Formula  Symmetry  experimental value  Method  Remark  Result
monoclinic manganese tungsten oxide Mn$_{2}$WO$_{5}$  C2/c  -  r2SCAN+U  the magnetic order is undecided  maximum local magnetic moment 4.22 μB; magnetic polarization J 0.00 T; energy by which FM order is favored over the best competing order -25 meV per magnetic atom
trigonal strontium manganese iron oxide SrMnFe$_{4}$O$_{8}$  P$\bar{3}$1m  -  r2SCAN+U  the magnetic order is undecided  maximum local magnetic moment 4.21 μB; magnetic polarization J 0.33 T; energy by which FM order is favored over the best competing order -325.6 meV per magnetic atom
Sc4MoN4  I4/mmm  -  DFT-r2SCAN  -  maximum local magnetic moment 1.11 μB; magnetic polarization J 0.00 T; modulus of the electron spin polarization P(E$_{F}$) 0.00 %; energy by which FM order is favored over the best competing order -189 meV per magnetic atom
MnVWTe6  P3m1  -  DFT-r2SCAN  the magnetic order is undecided  maximum local magnetic moment 3.48 μB; magnetic polarization J 0.20 T; modulus of the electron spin polarization P(E$_{F}$) 75 %; energy by which FM order is favored over the best competing order 0.0 meV per magnetic atom
monoclinic iron molybdenum fluoride FeMoF$_{6}$  P2/m  -  r2SCAN+U  the magnetic order is undecided  maximum local magnetic moment 4.09 μB; magnetic polarization J 0.12 T; energy by which FM order is favored over the best competing order -62 meV per magnetic atom
monoclinic CaNF  C2/m  -  DFT-r2SCAN  -  maximum local magnetic moment 0.33 μB; magnetic polarization J 0.00 T
tetragonal erbium manganese germanide ErMn$_{2}$Ge$_{2}$  I4/mmm  ordered moment = 7.7 μB (for Er, 4.2 K, neutron powder diffraction)  DFT-r2SCAN  4f moments left out  maximum local magnetic moment 3.48 μB; magnetic polarization J 0.00 T; modulus of the electron spin polarization P(E$_{F}$) 0.00 %; energy by which FM order is favored over the best competing order -50 meV per magnetic atom
Na5V3F14  P4/mnc  Na5V3F14 (chiolite type): saturation moment per atom = 0.0882 μB  r2SCAN+U  the magnetic order is undecided  maximum local magnetic moment 1.52 μB; magnetic polarization J 0.00 T; energy by which FM order is favored over the best competing order -2 meV per magnetic atom
monoclinic LiCuMgCrO$_{4}$  P2/m  -  r2SCAN+U  the magnetic order is undecided  maximum local magnetic moment 2.44 μB; magnetic polarization J 0.11 T; energy by which FM order is favored over the best competing order -28 meV per magnetic atom
Bi2RuO5  P21/c  -  DFT-r2SCAN  -  maximum local magnetic moment 1.06 μB; magnetic polarization J 0.00 T; energy by which FM order is favored over the best competing order -88 meV per magnetic atom
cubic magnesium osmium oxide Mg$_{3}$OsO$_{6}$  Ia$\bar{3}$  -  DFT-r2SCAN  -  maximum local magnetic moment 0.97 μB; magnetic polarization J 0.22 T; modulus of the electron spin polarization P(E$_{F}$) 100 %; energy by which FM order is favored over the best competing order 37.2 meV per magnetic atom
monoclinic francium iron chloride FrFe$_{2}$Cl$_{7}$  P2/c  -  r2SCAN+U  -  maximum local magnetic moment 3.98 μB; magnetic polarization J 0.00 T; energy by which FM order is favored over the best competing order -44 meV per magnetic atom